DFT results

UAu2 (Cmmm, No. 65), +3% biaxial strain parallel to (001), zero out-of-plane strain by HSE06 → density of states within about 0.4 eV of the Fermi level 0.584 states/eV per atom, mean in-plane stress, positive in tension 7.272 GPa
C4H8N10O8 (P-1, No. 2), -0.8% equibiaxial strain in (010) by r2SCAN+D3(BJ) → volume 9.4 Å³/atom; vs measured: unstrained C4H8N10O8 (P-1): volume 9.79 Å³/atom (296 K, diffraction)
ordered W0.4Mo0.6 (C2/m, No. 12), using the Nb2Mo3 cell parameters by rev-vdW-DF2 → density of states within about 0.2 eV of the Fermi level 0.561 states/eV per atom
CuGaSnSe4 (I-4, No. 82), +1% equibiaxial strain in (001) by r2SCAN → volume 25.4 Å³/atom
HfScAl (P6_3/mmc, No. 194) by PBEsol (remark: without LO-TO splitting) → top optical phonon 292 cm-1
BaGe2O5 (C2/m) by PET-OMat-S (machine-learned potential) (remark: without LO-TO splitting) → top optical phonon 762 cm-1
vanadium monoselenide (P6_3/mmc, No. 194), -1% equibiaxial strain in (0001) by PET-OMat-S (machine-learned potential) (remark: not the ground state) → volume 17.7 Å³/atom; vs measured: unstrained VSe (P63/mmc): volume 16.59 Å³/atom (diffraction)
ordered Zn0.6Hg0.4S0.2Te0.8 (R3m, No. 160) by vdW-DF3-opt2 → energy of formation -0.26 eV/atom
Cd3SnPb2As3Sb3 (Cm) by PET-MAD-S 1.6 (machine-learned potential) → bulk modulus 42 GPa
BiTlF6 (Fm-3m, No. 225) by PBEsol → hole mass (harmonic mean over directions) 0.726 m_e
ZrNbCu2Sn4 (Cm, No. 8) by PET-OMAD-S (machine-learned potential) → volume 18.8 Å³/atom
CBrAs (R3m), -1% biaxial strain in the (0001) plane by r2SCAN+D3(BJ) (remark: doubtful) → mean electron mass 1.09 m_e
Sc2Au2In3 (C2/m, No. 12) by PET-MAD-S 1.6 (machine-learned potential) → energy of formation -0.54 eV/atom
MgTiO3 (Cmcm), on the lattice of MgSiO3 by EV93 → mean electron mass 1.00 m_e
Zr2MnZn (P4/mmm, No. 123) by PET-OMat-S (machine-learned potential) → bulk modulus 127 GPa
SnPt2SSe5 (P3m1, No. 156), +3% equibiaxial strain in (0001) by r2SCAN+D3(BJ) → calculated band gap 0.00 eV
Zr5Ni4Al (P4/m, No. 83), +0.8% uniaxial deformation along [110] by r2SCAN → calculated band gap 0.00 eV
HRhS2 (Pmn2_1, No. 31), +1.6% biaxial strain parallel to (010), zero out-of-plane strain by HSE06+D3 → mean distance to the nearest neighbour 1.853 Å, shortest distance from Rh to its first shell of neighbours 2.364 Å, longest distance from Rh to its first shell of neighbours 2.407 Å
BeZn2SeTe2 (P3m1, No. 156) by PBEsol → hole mass (harmonic mean over directions) 0.237 m_e, shear modulus (Hill average) 29.44 GPa, Young's modulus (Hill average) 75.47 GPa, elastic constant C11 100.8 GPa, elastic constant C12 36.47 GPa
TiTaO4 (P2/c, No. 13) by r2SCAN → density of states within about 0.4 eV of the Fermi level 0.278 states/eV per atom, spin polarisation near the Fermi level 93.93 %, largest spin moment on one atom 0.710 μB
Sn2MgO3 (Pmn2_1, No. 31), -1% equibiaxial strain in (001) by PBEsol → onset of strong absorption (10 per μm) 1.652 eV, reflectance at 589 nm 27.24 %, refractive index at 589 nm 2.908, extinction coefficient at 589 nm 0.845, refractive index at 193 nm 1.581, extinction coefficient at 193 nm 1.150
AgAlSeSO8 (Cm, No. 8) by HSE06 → lattice constant a 8.099 Å, lattice constant b 5.177 Å, lattice constant c 7.662 Å, density 3.870 g/cm³, mean distance to the nearest neighbour 1.630 Å
ordered Pb2SnS1.5Se1.5 (Cm, No. 8) by HSE06@PBE (remark: doubtful: the gap is so narrow that the bands may be crossed or inverted) → calculated smallest direct gap 0.156 eV
In2GeS4 (I-4m2, No. 119), at a pressure of 4 GPa by r2SCAN → volume 20.4 Å³/atom